First-principles data

According to DFT (r2SCAN), ferroelectric LN (11-20) (remark: on (11−20), C next to Nb, H to O) has a r2SCAN activation energy for dissociation of adsorbed CH<sub>4</sub> of 1.65 eV, a r2SCAN CH<sub>4</sub>(g) dissociative chemisorption barrier of 1.486 eV and a DFT-r2SCAN transition-state energy for bond cleavage in CH<sub>4</sub> of 1.49 eV.

According to DFT (r2SCAN), La3Se4 [I-43d] has a volume of 27 Å3/atom. As measured, it has a volume of 26.56 Å³/atom (diffraction).

According to DFT (r2SCAN), ScFe<sub>3</sub>Si<sub>2</sub> [P6/mmm, No. 191] has an average formation energy E<sub>f</sub> for a vacancy set of 2.45 eV.

According to DFT (r2SCAN), Mn<sub>3</sub>FeSi<sub>4</sub> (3-1-21) [R3, No. 146] has a specific surface energy of 1.9 J m⁻².

At the revTPSS level, Y<sub>5</sub>Ge<sub>3</sub> [P6<sub>3</sub>/mcm, No. 193] shows a volume of 25 Å3/atom.

At the r²SCAN+rVV10 level, Nd<sub>4</sub>AsTe<sub>3</sub> [Cmmm, No. 65] shows a density ρ of 7.01 g/cc, an E<sub>hull</sub> (compound itself excluded from the hull) of 5 meV atom⁻¹ and an electronic density of states at the Fermi level N(E<sub>F</sub>) of 0.43 per eV per atom.

According to hybrid DFT (HSE06), Cd<sub>2</sub>MnTe<sub>3</sub> [P3m1, No. 156] has a computed band gap of 2.0 eV.

According to DFT (r2SCAN), titanium(IV) carbonate [Pa-3, No. 205] has an enthalpy of formation of -2.0 eV per atom.

At the DFT (r2SCAN) level, Ca<sub>16</sub>CuSi<sub>7</sub>O<sub>32</sub> [P1, No. 1] (remark: the magnetic order is undecided) shows a net spin moment of 0.1 μB/atom.

At the r²SCAN+rVV10 level, Sr5Ge3 [I4/mcm] shows a net spin moment of 0.0 μB/atom.

At the DFT (r2SCAN) level, SmHfF7 [P21/c] shows a self-trapped hole level depth of 4.60 eV, a self-trapped hole (STH) binding energy of 2.09 eV and a hole hopping activation energy E<sub>a</sub> of 0.178 eV.

According to vdW-DF-cx, Ta2Te [P4/nmm] has a volume of 21 Å3/atom.

At the r²SCAN+rVV10 level, CaBi<sub>2</sub> (130) [Cmcm, No. 63] shows a specific surface energy of 0.6 J m⁻².

At the r²SCAN+rVV10 level, Ra<sub>11</sub>Bi<sub>10</sub> [Immm, No. 71] shows an average formation energy E<sub>f</sub> for a vacancy set of 0.90 eV.

At the DFT (r2SCAN) level, thulium oxysulfide [P-3m1, No. 164] shows an enthalpy of formation of -3.6 eV per atom.

At the r²SCAN+rVV10 level, Mg<sub>2</sub>CdTeSe<sub>2</sub> [Imm2, No. 44] shows a bulk modulus of 47 GPa.

According to DFT (r2SCAN), MgCd<sub>3</sub>Te<sub>4</sub> [P-43m, No. 215] has a volume of 35 Å3/atom.

At the hybrid DFT (HSE06) level, Li<sub>2</sub>ZnF<sub>4</sub> [P4<sub>1</sub>22, No. 91] shows a computed minimum direct band gap of 7.74 eV.

According to DFT (r2SCAN), YTi<sub>53</sub>C<sub>27</sub>N<sub>27</sub> [P1, No. 1] has a volume of 10 Å3/atom.

According to DFT (r2SCAN), Ti<sub>5</sub>In<sub>2</sub>C<sub>3</sub> (01-18) [R-3m, No. 166] has a specific surface energy of 2.1 J m⁻².

At the DFT (r2SCAN) level, Fe<sub>5</sub>Ir (331) [Cmmm, No. 65] shows a specific surface energy of 2.7 J m⁻².

At the r²SCAN+U level, a (110) slab of popovite (Cu<sub>5</sub>O<sub>2</sub>(AsO<sub>4</sub>)<sub>2</sub>) shows a specific surface energy of 0.5 J m⁻².

At the DFT (r2SCAN) level, Nb<sub>2</sub>Cr<sub>2</sub>C<sub>3</sub> [R-3m, No. 166] shows a density ρ of 6.86 g/cc, an E<sub>hull</sub> (compound itself excluded from the hull) of 41 meV atom⁻¹, a crystal binding energy relative to isolated atoms of 6.43 eV per atom and an electronic density of states at the Fermi level N(E<sub>F</sub>) of 0.27 per eV per atom.

According to DFT (r2SCAN), Fe<sub>4</sub>Pt [I4/m, No. 87] has a density ρ of 10.99 g/cc, an E<sub>hull</sub> (compound itself excluded from the hull) of 4 meV atom⁻¹ and an electronic density of states at the Fermi level N(E<sub>F</sub>) of 0.53 per eV per atom.

At the DFT (r2SCAN) level, A15 V<sub>3</sub>Co shows a volume of 12 Å3/atom.

According to r²SCAN+rVV10, InRuO<sub>4</sub> [P2<sub>1</sub>/c, No. 14] has a maximum atomic magnetic moment μ<sub>max</sub> of 1.42 Bohr magnetons, a J<sub>s</sub> of 0.00 T and an energy gain of the FM state over the most stable alternative spin configuration of -133 meV per magnetic atom.

At the DFT (r2SCAN) level, Rh<sub>18</sub>Zn<sub>10</sub>SnB<sub>8</sub> [Amm2, No. 38] (no spin) shows an enthalpy of formation of -0.5 eV per atom.

According to the study of doping limits (r²SCAN, against HSE06's band edges), Ca4N2HBr [R-3m] has an n-type doping limit below the conduction band minimum of 0.44 eV and a p-type pinning level E<sub>pin</sub> − E<sub>VBM</sub> of 1.39 eV.

According to hybrid DFT (HSE06), Ge2Te3 [C2/m] has a computed minimum direct band gap of 1.32 eV.

According to DFT (r2SCAN), the (221) surface of Fe5Ni3 [Cmmm] has a non-dissociative H<sub>2</sub>O adsorption energy with the r2SCAN functional of -0.59 eV.

According to r²SCAN+rVV10, chalcopyrite MgSiP2 [I-42d] has an enthalpy of formation of -0.5 eV per atom.

At the DFT (r2SCAN) level, 6H-PuAl<sub>3</sub> shows a spin polarization P of the electric current (P < 0 for minority spin) of 0.00 %, a lowest intraband plasma frequency over all polarization directions of 1.27 eV, a plasma frequency maximized over polarization directions of 1.54 eV, a bulk resistivity times mean free path, ρ<sub>0λ</sub> of 39.1 10⁻¹⁶ Ω m², a best-axis ρλ product of 33.5 10⁻¹⁶ Ω m² and a resistivity–mean free path product along the least favorable axis of 42.6 10⁻¹⁶ Ω m².